compound & symmetry & case & functional & remark & result & measured \\
\hline
orthorhombic ordered Sc0.25In0.5Al0.25N & Pmm2 & - & r²SCAN & - & volume 11 Å³ per atom & - \\
rhombohedral Cl & R-3m & - & HSE06+D3 & - & mean distance to the nearest neighbour 1.967 Å; lattice constant a 4.101 Å; lattice constant c 14.00 Å; mean distance from the Cl site to its first shell of neighbours 1.967 Å & - \\
orthorhombic InTaO4 & Cmmm & - & MACE-MPA-0 (machine-learned potential) & - & lowest optical phonon at the zone centre (negative if imaginary) 53.18 cm⁻¹ & - \\
monoclinic InAl2SbAs2 & Cm & - & GGA-PBEsol & without LO-TO splitting & top optical phonon 348 cm⁻¹ & - \\
rhombohedral AuAlS2 & R-3m & under biaxial strain of +2% in the (0001) plane, other dimensions fixed & r²SCAN & - & mean distance to the nearest neighbour 2.339 Å; shortest distance from Al to its first shell of neighbours 2.435 Å; longest distance from Al to its first shell of neighbours 2.435 Å & - \\
Ni3C & R-3c & - & r²SCAN & - & lattice constant a 4.550 Å; lattice constant c 12.83 Å; density 8.148 g/cm³; mean distance to the nearest neighbour 1.867 Å & a = 4.553, c = 12.92 Å (rhombohedral, hexagonal axes); Ni3C (trigonal, R-3c): density 7.957 g/cm³ \\
monoclinic GeSeS & P2/m & - & rVV10 & - & bulk modulus 38 GPa & - \\
tetragonal AlSc4Zr & P4/mmm & - & HSE06 & - & computed band gap 0.0 eV & - \\
tetragonal VTaSi & P4/nmm & - & SCAN & - & volume 15 Å³ per atom & - \\
orthorhombic MgRuO4 & Pnc2 & under biaxial strain of +1.6% in the (001) plane & SCAN & - & computed band gap 0.0 eV & - \\
orthorhombic TaNi2Cu & Pmmm & - & SCAN & - & density of states within about 0.2 eV of the Fermi level 0.686 states/eV per atom; mean Fermi velocity 3.795 10⁵ m/s & - \\
trigonal MnAl2Pd9 & P-3m1 & - & GGA-PBEsol & - & energy of formation -0.5 eV per atom & - \\
HgZn4Te5 & R3m & at 2 GPa & Stillinger-Weber (force field) & without LO-TO splitting & top optical phonon 285 cm⁻¹ & - \\
triclinic Be2Al2Si2P3N3 & P1 & - & PET-OMat-S+D3(BJ) (machine-learned potential) & - & shear modulus (Hill average) 79.89 GPa; Young's modulus (Hill average) 201.5 GPa; highest zone-centre vibration of the computed cell 758.1 cm⁻¹; energy of mixing from BeAlSiN3 and BeAlSiP3 in the Cc structure 232.4 meV/atom; Poisson's ratio (Hill average) 0.261; longitudinal speed of sound in a polycrystal 9.198 km/s & - \\
tetragonal CrAsSiO & P4/nmm & - & r²SCAN & doubtful & density of states within about 0.2 eV of the Fermi level 0.183 states/eV per atom & - \\
monoclinic Sr5MgS6 & C2/m & [010] axis strained uniaxially by -2.4% & PET-OMat-S (machine-learned potential) & - & volume 26 Å³ per atom & - \\
triclinic Ra3Sr3S2O4 & P-1 & - & r2SCAN+D3(BJ) & - & mean electron mass 0.54 electron masses & - \\
orthorhombic ordered Rb0.75K0.25I & Cmmm & - & r²SCAN & - & lattice constant a 10.37 Å; lattice constant b 14.65 Å; lattice constant c 5.179 Å; density 3.391 g/cm³; mean distance to the nearest neighbour 3.635 Å; shortest distance from K to its first shell of neighbours 3.605 Å & - \\
rhombohedral Ta2V3Ni & R-3m & - & vdW-DF2 & - & energy of formation -0.1 eV per atom & - \\
CoPd3 & I4/mmm & - & HSE06 & - & density of states within about 0.2 eV of the Fermi level 0.393 states/eV per atom; spin polarisation near the Fermi level -38.79 %; largest spin moment on one atom 2.690 μB & CoPd3 (alloy, Fm-3m): ordered moment 2 μB (for Co, neutron diffuse scattering) \\
tetragonal SrIrFeGe2 & I-4m2 & - & r²SCAN & - & net moment 0.5 μB per atom & - \\
hexagonal ZrP2 & P6/mmm & - & LDA & - & volume 16 Å³ per atom & ZrP2 (Pnma): volume 16.69 Å³/atom (diffraction) \\
orthorhombic AgO2 & Immm & - & r²SCAN & - & volume 13 Å³ per atom & - \\
YHfNi & P4/nmm & - & PET-OMat-S (machine-learned potential) & - & bulk modulus 84 GPa & - \\
hexagonal NaBaAs & P-6m2 & - & r²SCAN & - & computed band gap 0.5 eV & - \\
rhombohedral ordered TiPtGe0.5Si0.5 & R3m & under biaxial strain of -2% in the (0001) plane & GGA-PBEsol & - & computed band gap 0.8 eV & - \\
monoclinic Ba2PbSiSe6 & C2 & - & AM05 & doubtful: the cell and its end members may not have kept one structure & energy of mixing from BaSiSe3 and BaPbSe3 in the C2/m structure 48.15 meV/atom & - \\
tetragonal Cs2NiF5 & P4/mmm & [001] axis strained uniaxially by -2.4% & PBEsol+U & - & largest spin moment on one atom 2.197 μB & - \\
monoclinic NaAlSnTe2Se2 & C2 & - & MS1 & - & volume 34 Å³ per atom & - \\
monoclinic ordered CdI1.5Cl1.5 & C2 & - & HSE06 & - & hole mass (harmonic mean over directions) 1.794 m_e; shear modulus (Hill average) 1.37 GPa; Young's modulus (Hill average) 3.50 GPa; highest zone-centre vibration of the computed cell 273.2 cm⁻¹; Poisson's ratio (Hill average) 0.280; longitudinal speed of sound in a polycrystal 1.209 km/s & - \\
tetragonal RhAu & P4/mmm & - & r²SCAN & - & density 15.79 g/cm³; mean distance to the nearest neighbour 2.799 Å; mean distance from Au to its 12 nearest neighbours 2.815 Å; mean distance from Rh to its 12 nearest neighbours 2.815 Å & - \\
orthorhombic Ti3Pt3GeSi2 & Imm2 & - & PET-OMat-S (machine-learned potential) & - & shear modulus (Hill average) 66.11 GPa; Young's modulus (Hill average) 174.2 GPa; Poisson's ratio (Hill average) 0.317; longitudinal speed of sound in a polycrystal 5.202 km/s; transverse speed of sound in a polycrystal 2.692 km/s; elastic Debye temperature 346.6 K & - \\